Calculated properties

mercurous chloride (space group I4/mmm)
functional: r2SCAN0
calculated minimum direct band gap: 5.09 eV

SbO2 (space group Pna21)
functional: rev-vdW-DF2
a-axis lattice constant: 5.506 Å
lattice constant b: 4.869 Å
unit-cell edge length c: 11.877 Å
lab value: a = 5.444, b = 4.809, c = 11.769 Å (cervantite (orthorhombic), 300 K, powder XRD full-profile refinement, on the paper's own axes)

cobalt(II) fluoride (space group P42/mnm)
functional: rev-vdW-DF2
atomic volume: 12 Å3/atom
lab value: volume 11.68 Å³/atom (293 K, diffraction)

CeRu4Sb12 (space group Im-3)
functional: r2SCAN0
calculated bandgap energy: 0.0 eV
lab value: optical gap 0.05 eV (filled skutterudite, zero gap from resistivity, optical)

BFe2O12P3 (space group P63/m)
functional: r2SCAN+rVV10
calculated bandgap energy: 2.3 eV

alpha-quartz-type GaAsO4 (space group P3121)
functional: DFT-HSE06
atomic volume: 14 Å3/atom
lab value: volume 13.61 Å³/atom (173 K, diffraction)

PdSe (space group P42/mbc)
functional: vdW-DF-cx
formation enthalpy: -0.3 eV per atom

tetragonal thallium monoselenide
functional: vdW-DF2
a-axis lattice constant: 8.508 Å
unit-cell edge length c: 7.445 Å
lab value: a = 8.02, c = 6.971 Å (diffraction)

BaNd2ZnO5 (space group I4/mcm)
functional: BLYP
formation enthalpy: -2.8 eV per atom

potassium tetraborate (space group P-1)
functional: MS2
formation enthalpy: -2.4 eV per atom
lab value: K2B4O7 (phase not stated): formation enthalpy -796.9 kcal/mol (polycrystal, 298 K, solution calorimetry)

Heusler Pd2SnTi
functional: OFR2
net magnetic moment μ: 0.0 μB per atom

Ge3Ti5 (space group P63/mcm)
functional: revPBE+D3
μ_spin(Ti): 0.00 μ_B

B5BaKO9 (space group P21/c)
functional: MS2
formation enthalpy: -2.6 eV per atom

t-sodium thioantimonate
functional: vdW-DF-cx
calculated bandgap energy: 1.8 eV

Cr2N (space group P-31m)
functional: PET-OMATPES (a learned potential that was trained on r2SCAN), at its own relaxed structure and not DFT's
formation enthalpy: -0.4 eV per atom
lab value: formation enthalpy -125.5 kJ/mol (hexagonal, 298 K)

Hg3AsS4Br (space group P63mc), on the r2SCAN structure
functional: PBE0
calculated bandgap energy: 3.0 eV
lab value: band gap 2.43 eV (optical absorption)